* BaLu<sub>2</sub>F<sub>8</sub> in I-4m2, no. 119: GGA-PBE density 5.60 g/cm³, energy above competing phases 298 meV/atom, cohesive energy 5.48 eV/atom
* SbSeI in P3m1, no. 156: diffusion Monte Carlo on cohesion (with LDA's fixed nodes, against r²SCAN+rVV10) correction by diffusion Monte Carlo to the cohesive energy -0.24 eV per atom
* Ra<sub>3</sub>PtSn in Pnma, no. 62: r²SCAN formation energy -0.7 eV/atom
* K<sub>2</sub>Cu<sub>2</sub>TiSe<sub>4</sub> in P4<sub>2</sub>/mcm, no. 132: GGA-PBE volume 25 Å³/atom
* Zr<sub>2</sub>MoAl<sub>3</sub> in P6<sub>3</sub>/mmc, no. 194: r²SCAN density 5.54 g/cm³, energy above competing phases 43 meV/atom, cohesive energy 5.09 eV/atom, states at Fermi level 0.43 per eV per atom
* MnVReO<sub>7</sub> in R3, no. 146: r²SCAN+U largest atomic moment 4.05 μB, magnetisation 0.00 T, lead of parallel spins over the best other order -3 meV per magnetic atom
* wurtzite-stannite Ag<sub>2</sub>HgSnS<sub>4</sub>: r²SCAN+rVV10 net magnetic moment 0.0 μB/atom
* Fr2TaOF5 in Cm: r²SCAN+rVV10 net magnetic moment 0.0 μB/atom
* YMgScSe4 in Imma, gap: own, wavelength: 589, thickness: 500: r²SCAN with independent particles and r²SCAN's gap spread of the onset of absorption between polarisations 0.30 eV, absorption coefficient at 589 nm 0.63 per μm, limiting solar efficiency of a film 500 nm thick 14.3 %, electronic permittivity by independent particles 6.49
* TiO<sub>2</sub> in P-3m1, no. 164: r²SCAN density 4.24 g/cm³, energy above competing phases 118 meV/atom, cohesive energy 6.66 eV/atom; vs experimental value: TiO2 (rutile, P42/mnm): density = 4.25 g/cm³ (synthetic), cohesive energy = 6.6 eV per atom
* Sm4O4Se3 in Amm2: GGA-PBE formation energy -2.8 eV/atom
* PdCl<sub>2</sub> in Immm, no. 71: GGA-PBE formation energy -0.1 eV/atom; vs experimental value: PdCl2 (orthorhombic, Pnnm): formation enthalpy = -41.39 kcal/mol (298 K)
* HoIn3 in Pm-3m: r²SCAN volume 24 Å³/atom; vs experimental value: volume = 23.86 Å³/atom (diffraction)
* KTl2ScF6 in I4/m: r²SCAN net magnetic moment 0.0 μB/atom
* Hf<sub>3</sub>Ta<sub>2</sub>N<sub>4</sub> in R-3m, no. 166, spin polarization neglected: r²SCAN formation energy -1.5 eV/atom
* Ba<sub>2</sub>VO<sub>3</sub>F<sub>3</sub> in Cm, no. 8: HSE theoretical least direct gap 4.76 eV
* orthorhombic PdSe<sub>2</sub> in Pbca, no. 61: r²SCAN+rVV10 theoretical excess of a free layer's least direct gap over its band gap 0.09 eV, depth of a free layer's highest filled level below the vacuum's 5.61 eV, step in the vacuum level across a free layer 0.00 eV, theoretical excess of a free layer's band gap over the crystal's 1.61 eV, net moment of a free layer 0 μB per nm²
* KVWBr<sub>6</sub> in R3, no. 146: HSE theoretical band gap 3.1 eV
* BaBeGe<sub>2</sub>S<sub>6</sub> in P1, no. 1: r²SCANh theoretical band gap 3.6 eV
* Bi<sub>2</sub>TeCl in R-3m, no. 166: r²SCAN+rVV10 net magnetic moment 0.0 μB/atom
* antiperovskite Sr<sub>3</sub>GeO in Pnma, no. 62: r²SCAN+rVV10 density 4.59 g/cm³, energy above competing phases -22 meV/atom, cohesive energy 4.19 eV/atom
* Pb2NiOsO6 in P21/c: r²SCAN theoretical band gap 0.0 eV
* MnVTe<sub>2</sub> in P-3m1, no. 164: r²SCAN density 6.32 g/cm³, cohesive energy 3.70 eV/atom
* PrFe<sub>2</sub>Si<sub>2</sub> in I4/mmm, no. 139, compare: elements: DFT-LDA (remark: 4f moments left out) largest moment on an atom in LDA 0.00 μB